Computed values

HfTiVSe6 (Cm, no. 8) by r2SCAN+D3(BJ) => average DOS within approximately ±0.2 eV of the Fermi level 0.387 states/eV per atom, spin polarization P close to the Fermi level 61.83 %, max. atomic spin moment ms 1.477 μB
La2Ni4ZnGa3 (P-4m2, no. 115), uniaxial strain ε = -1.2% along [110] by r2SCAN => lattice parameter a 4.229 Å, unit-cell parameter c 9.662 Å, density 7.567 g cm⁻³, mean distance to the closest neighbouring atom 2.573 Å, smallest first-neighbour distance of zinc 2.458 Å, first-shell Zn bond distance (max.) 2.458 Å
ZrS2 (R-3m) by rev-vdW-DF2 => V/N 23 Å^3/atom
Fe7Si (I4/mmm, no. 139) by r2SCAN => magnetic moment per atom 2.1 μ_B/atom
ordered MgS0.25Se0.5Te0.25 (Aem2, no. 39) by N12 => static dielectric constant 8
Ru2CuAl6 (C2/m, no. 12), C2/m ordered phase by PBEsol => incompressibility 116 GPa
SmScP2 (R-3m, no. 166) by PBEsol => average DOS within approximately ±0.2 eV of the Fermi level 2.365 states/eV per atom, Fermi-surface average of vF 0.733 10⁵ m/s, spin polarization P close to the Fermi level 92.54 %, max. atomic spin moment ms 5.194 μB
IrPtAg2Al4 (P4mm, no. 99), uniaxial strain ε = +1.5% along [100] by MS-PBEl => calculated E_gap 0.0 eV
Nb3Pd (Pm-3n, no. 223) by SevenNet-0 (machine-learned potential) => incompressibility 194 GPa
inverse Heusler Fe2CoSi (F-43m, no. 216), (001) plane strained biaxially by +3%, remaining dimensions unchanged by PBEsol => magnetic moment per atom 1.2 μ_B/atom [experiment: unstrained Fe2CoSi (F-43m): saturation moment per atom 1.22 μB (polycrystal, 5 K, SQUID magnetometry at 5 T)]
Ba2TiNbO6 (P4/mmm, no. 123), under +1.12% shear between [100] and [001] by AM05 => average DOS within approximately ±0.2 eV of the Fermi level 0.202 states/eV per atom, strain energy per atom 0.529 meV per atom, shear component of the stress tensor 1.166 GPa
Pd5Sn (Pmmn, no. 59) by OFR2 => V/N 15 Å^3/atom
CrSn2 (P6_222, no. 180), (0001) biaxial strain, ε = -0.75% by SevenNet-0 (machine-learned potential) => V/N 22 Å^3/atom [experiment: unstrained CrSn2 (Fddd): volume 19.68 Å³/atom (diffraction)]
ordered CsLaTe0.5Se1.5 (P3m1, no. 156), (11-20) biaxial strain, ε = +3% by r2SCAN (remark: doubtful) => CBM effective mass 0.63 m_0
ordered Ga0.5In0.5CrO4 (P-3m1, no. 164) by PBEsol => V/N 15 Å^3/atom
LuCo (R-3m, no. 166) by SCAN => calculated E_gap 0.0 eV
C7Cl5N (Pc, no. 7) by HSE06+D3 (remark: doubtful) => CBM effective mass 3.21 m_0
ordered MgHf0.5Zr0.5N2 (P2/m, no. 10), (001) plane strained biaxially by +2%, remaining dimensions unchanged by r2SCANh => calculated E_gap 2.1 eV
ScAgTe2 (P3m1, no. 156) by MACE-MPA-0 (machine-learned potential) => Voigt–Reuss–Hill shear modulus 12.73 GPa, Hill-averaged Young's modulus 34.73 GPa, elastic stiffness coefficient c11 60.96 GPa, elastic stiffness coefficient c12 29.30 GPa, elastic stiffness coefficient c13 34.52 GPa, elastic stiffness coefficient c33 64.89 GPa
CdSc2CSn (P4/mmm, no. 123) by BEEF-vdW => incompressibility 87 GPa
Zr6B3N2 (C2/m, no. 12), in the Zr6C3N2 lattice by PBEsol => average DOS within approximately ±0.4 eV of the Fermi level 0.438 states/eV per atom
Pb2FeTaO6 (P4/mmm, no. 123), (110) biaxial strain, ε = -1.2% by r2SCAN (remark: not the ground state) => magnetic moment per atom 0.5 μ_B/atom
Co3Ni5 (P4/mmm, no. 123), in the Co3Cu5 lattice by LDA => magnetic moment per atom 1.0 μ_B/atom
ordered AuInS1.5Te0.5 (C2, no. 5) by PBEsol (remark: doubtful) => calculated E_gap 0.7 eV
Ga4Al3P2As5 (Imm2, no. 44), under an applied pressure of 3 GPa by HSE06 => lattice parameter a 3.924 Å, length of lattice vector b 3.924 Å, unit-cell parameter c 38.82 Å, density 4.426 g cm⁻³, mean distance to the closest neighbouring atom 2.394 Å, smallest first-neighbour distance of phosphorus 2.361 Å
Mn4RhPt (F-43m, no. 216) by PBEsol (remark: not the ground state) => average DOS within approximately ±0.2 eV of the Fermi level 1.510 states/eV per atom, spin polarization P close to the Fermi level 39.34 %, max. atomic spin moment ms 0.929 μB
C5H3I2N (Fmm2, no. 42) by G0W0+BSE => binding energy E_bind of the lowest momentum-direct exciton 1.181 eV, energy of the lowest optically active exciton 4.483 eV, n(589 nm) with excitonic effects 2.015
Pd2CuSn (Pmma, no. 51) by r2SCAN => formation energy from the elements -0.3 eV atom⁻¹
C4H12Cl2CoN20 (P4nc, no. 104) by r2SCAN => calculated E_gap 2.1 eV
ordered Mg0.25Cd0.5Hg0.25Se (P3m1, no. 156) by PBEsol (remark: without LO-TO splitting) => highest-frequency Γ mode without LO–TO splitting 281 1/cm
Ti2Mo2CN (Imm2, no. 44) by optB88-vdW => average DOS within approximately ±0.2 eV of the Fermi level 0.898 states/eV per atom
CaAg6Ga2 (P4/mmm, no. 123) by HSEsol+SOC => calculated E_gap 0.0 eV